When CrO6ScTe in P321 is calculated with r2SCAN meta-GGA (remark: the magnetic order is undecided), the site magnetic moment (max.) is 2.43 μB, the μ_0M_s is 0.12 T and the energy of the lowest non-ferromagnetic order relative to the ferromagnetic state is -6 meV per magnetic atom.

When murdochite-type Mg6MnO8 is calculated with r2SCAN meta-GGA, the site magnetic moment (max.) is 2.55 μB, the μ_0M_s is 0.00 T and the energy of the lowest non-ferromagnetic order relative to the ferromagnetic state is -3 meV per magnetic atom.

We ran r2SCAN meta-GGA on Ge2HfNi3 in C2/m (remark: the magnetic order is undecided) and found that its site magnetic moment (max.) is 0.22 μB, its μ_0M_s is 0.00 T, its spin polarization ratio at the Fermi energy (absolute value) is 0.00 % and its energy of the lowest non-ferromagnetic order relative to the ferromagnetic state is -2 meV per magnetic atom.

When ErFe6Ge6 in P6/mmm is calculated with r2SCAN meta-GGA (remark: 4f moments left out), the site magnetic moment (max.) is 2.55 μB, the μ_0M_s is 0.00 T, the spin polarization ratio at the Fermi energy (absolute value) is 0.00 % and the energy of the lowest non-ferromagnetic order relative to the ferromagnetic state is -21 meV per magnetic atom.

We ran r2SCAN meta-GGA on RuTaO4 in I41md (remark: the magnetic order is undecided) and found that its site magnetic moment (max.) is 0.59 μB, its μ_0M_s is 0.17 T, its spin polarization ratio at the Fermi energy (absolute value) is 100 % and its energy of the lowest non-ferromagnetic order relative to the ferromagnetic state is 1 meV per magnetic atom.

We ran r2SCAN meta-GGA on BaNiO5Tm2 in Pnma (remark: 4f moments left out) and found that its site magnetic moment (max.) is 1.53 μB, its μ_0M_s is 0.00 T and its energy of the lowest non-ferromagnetic order relative to the ferromagnetic state is -3 meV per magnetic atom.

We ran r2SCAN meta-GGA on AlCa2NiO5 in Ima2 and found that its site magnetic moment (max.) is 1.01 μB, its μ_0M_s is 0.11 T, its spin polarization ratio at the Fermi energy (absolute value) is 100 % and its energy of the lowest non-ferromagnetic order relative to the ferromagnetic state is 14 meV per magnetic atom.

We ran r²SCAN+U on Ba5Mn4O21Y8 in I4/m and found that its site magnetic moment (max.) is 3.97 μB, its μ_0M_s is 0.00 T and its energy of the lowest non-ferromagnetic order relative to the ferromagnetic state is -5 meV per magnetic atom.

We ran r2SCAN meta-GGA on Co4VZn3 in P4/mmm and found that its site magnetic moment (max.) is 1.28 μB, its μ_0M_s is 0.00 T and its spin polarization ratio at the Fermi energy (absolute value) is 0.00 %.

We ran r2SCAN meta-GGA on AlIrLa4 in F-43m (remark: the magnetic order is undecided) and found that its site magnetic moment (max.) is 0.16 μB, its μ_0M_s is 0.03 T, its spin polarization ratio at the Fermi energy (absolute value) is 32 % and its energy of the lowest non-ferromagnetic order relative to the ferromagnetic state is 3 meV per magnetic atom.

When MoSc2 in I4/mmm is calculated with r2SCAN meta-GGA, the site magnetic moment (max.) is 0.65 μB, the μ_0M_s is 0.00 T, the spin polarization ratio at the Fermi energy (absolute value) is 0.00 % and the energy of the lowest non-ferromagnetic order relative to the ferromagnetic state is -20.2 meV per magnetic atom.

We ran r²SCAN+rVV10 on TlCr2Te4 in R-3m and found that its site magnetic moment (max.) is 3.17 μB, its μ_0M_s is 0.00 T, its spin polarization ratio at the Fermi energy (absolute value) is 0.00 % and its energy of the lowest non-ferromagnetic order relative to the ferromagnetic state is -6 meV per magnetic atom.

We ran r2SCAN meta-GGA on K4O5Re in I4 and found that its site magnetic moment (max.) is 0.35 μB, its μ_0M_s is 0.07 T and its energy of the lowest non-ferromagnetic order relative to the ferromagnetic state is 1 meV per magnetic atom.

When CsCl-type MnZn is calculated with r2SCAN meta-GGA, the site magnetic moment (max.) is 3.82 μB, the μ_0M_s is 0.00 T, the spin polarization ratio at the Fermi energy (absolute value) is 0.00 % and the energy of the lowest non-ferromagnetic order relative to the ferromagnetic state is -27 meV per magnetic atom. Experimentally, Mn0.50Zn0.50 (alloy, β1, CsCl type, Pm-3m) has an ordered moment of 3.4 μB (for Mn, canted, total Mn moment, neutron diffraction).

We ran r²SCAN+rVV10 on Cl9Cs3Nb2 in P6_3/mmc and found that its site magnetic moment (max.) is 0.55 μB, its μ_0M_s is 0.00 T and its energy of the lowest non-ferromagnetic order relative to the ferromagnetic state is -5 meV per magnetic atom.

When AuCs5K4 in I4/m is calculated with r2SCAN meta-GGA (remark: the magnetic order is undecided), the site magnetic moment (max.) is 0.03 μB, the μ_0M_s is 0.01 T and the spin polarization ratio at the Fermi energy (absolute value) is 11 %.

We ran r²SCAN+U+rVV10 on FeN3O3Cl in P63mc and found that its site magnetic moment (max.) is 2.58 μB, its μ_0M_s is 0.00 T and its energy of the lowest non-ferromagnetic order relative to the ferromagnetic state is -15 meV per magnetic atom.

When Fe5O7 in Cm is calculated with r²SCAN+U, the site magnetic moment (max.) is 3.92 μB, the μ_0M_s is 0.40 T and the energy of the lowest non-ferromagnetic order relative to the ferromagnetic state is -116 meV per magnetic atom.

We ran r2SCAN meta-GGA on Ge4Ni15Pt in P4/mmm (remark: the magnetic order is undecided) and found that its site magnetic moment (max.) is 0.64 μB, its μ_0M_s is 0.22 T, its spin polarization ratio at the Fermi energy (absolute value) is 67 % and its energy of the lowest non-ferromagnetic order relative to the ferromagnetic state is 1 meV per magnetic atom.

We ran r²SCAN+rVV10 on GdPdSi3 in P2/m and found that its site magnetic moment (max.) is 7.09 μB, its μ_0M_s is 0.00 T, its spin polarization ratio at the Fermi energy (absolute value) is 0.00 % and its energy of the lowest non-ferromagnetic order relative to the ferromagnetic state is -8 meV per magnetic atom.

We ran r²SCAN+U on Cr2Li3O6V in C2/m and found that its site magnetic moment (max.) is 2.41 μB, its μ_0M_s is 0.00 T and its energy of the lowest non-ferromagnetic order relative to the ferromagnetic state is -50 meV per magnetic atom.

When CrMnSb2 in P-3m1 is calculated with r2SCAN meta-GGA, the site magnetic moment (max.) is 3.95 μB, the μ_0M_s is 0.95 T, the spin polarization ratio at the Fermi energy (absolute value) is 64 % and the energy of the lowest non-ferromagnetic order relative to the ferromagnetic state is 53 meV per magnetic atom.

We ran r2SCAN meta-GGA on AgFe in P4/mmm and found that its site magnetic moment (max.) is 3.17 μB, its μ_0M_s is 1.19 T, its spin polarization ratio at the Fermi energy (absolute value) is 52 % and its energy of the lowest non-ferromagnetic order relative to the ferromagnetic state is 47 meV per magnetic atom.

When NbO8V3 in Cm is calculated with r²SCAN+U, the site magnetic moment (max.) is 1.38 μB, the μ_0M_s is 0.00 T and the energy of the lowest non-ferromagnetic order relative to the ferromagnetic state is -2 meV per magnetic atom.

When Fe3O8Sr2 in P-1 is calculated with r2SCAN meta-GGA, the site magnetic moment (max.) is 3.05 μB and the μ_0M_s is 0.00 T.

When trirutile-type NiO6Ta2 is calculated with r²SCAN+U, the site magnetic moment (max.) is 1.71 μB, the μ_0M_s is 0.00 T and the energy of the lowest non-ferromagnetic order relative to the ferromagnetic state is -4 meV per magnetic atom. In experiments on it, the ordered moment is 1.93 μB (tri-rutile, for Ni, 2 K, neutron powder diffraction).

We ran r2SCAN meta-GGA on Al6ErFe6 in Immm (remark: 4f moments left out; the magnetic order is undecided) and found that its site magnetic moment (max.) is 2.33 μB, its μ_0M_s is 0.77 T, its spin polarization ratio at the Fermi energy (absolute value) is 0.00 % and its energy of the lowest non-ferromagnetic order relative to the ferromagnetic state is 4 meV per magnetic atom.

When Al8Fe4Nb in I4/mmm is calculated with r2SCAN meta-GGA, the site magnetic moment (max.) is 1.90 μB, the μ_0M_s is 0.44 T, the spin polarization ratio at the Fermi energy (absolute value) is 5 % and the energy of the lowest non-ferromagnetic order relative to the ferromagnetic state is 20 meV per magnetic atom.

When C2Y3 in C2/m is calculated with r2SCAN meta-GGA, the site magnetic moment (max.) is 0.05 μB, the μ_0M_s is 0.11 T and the spin polarization ratio at the Fermi energy (absolute value) is 48 %.

When rhombohedral BiFeO3 in R3c is calculated with HSE06 hybrid DFT, the site magnetic moment (max.) is 3.93 μB, the μ_0M_s is 0.00 T and the energy of the lowest non-ferromagnetic order relative to the ferromagnetic state is -188 meV per magnetic atom. As measured, it has an ordered moment of 3.8 μB (for Fe, approximate). As measured, BiFeO3 (R3c) has a saturation magnetisation of 0.0013 T (298 K, approximate, epitaxial film of an antiferromagnet).

When Li2NiO20P4Ti4 in P-1 is calculated with r²SCAN+U (remark: the magnetic order is undecided), the site magnetic moment (max.) is 1.71 μB, the μ_0M_s is 0.07 T and the energy of the lowest non-ferromagnetic order relative to the ferromagnetic state is 0.0 meV per magnetic atom.

We ran r²SCAN+U on Fe3O4 in Cmcm and found that its site magnetic moment (max.) is 3.89 μB, its μ_0M_s is 0.00 T and its energy of the lowest non-ferromagnetic order relative to the ferromagnetic state is -106 meV per magnetic atom. In experiments on Fe3O4 (Fd-3m), the ordered moment is 3.82 μB (single crystal, for Fe, 298 K, A (tetrahedral) site, 1.2% Ti, room temperature uncertain). In experiments on Fe3O4 (magnetite, Fd-3m), the saturation magnetisation is 0.603 T (298 K).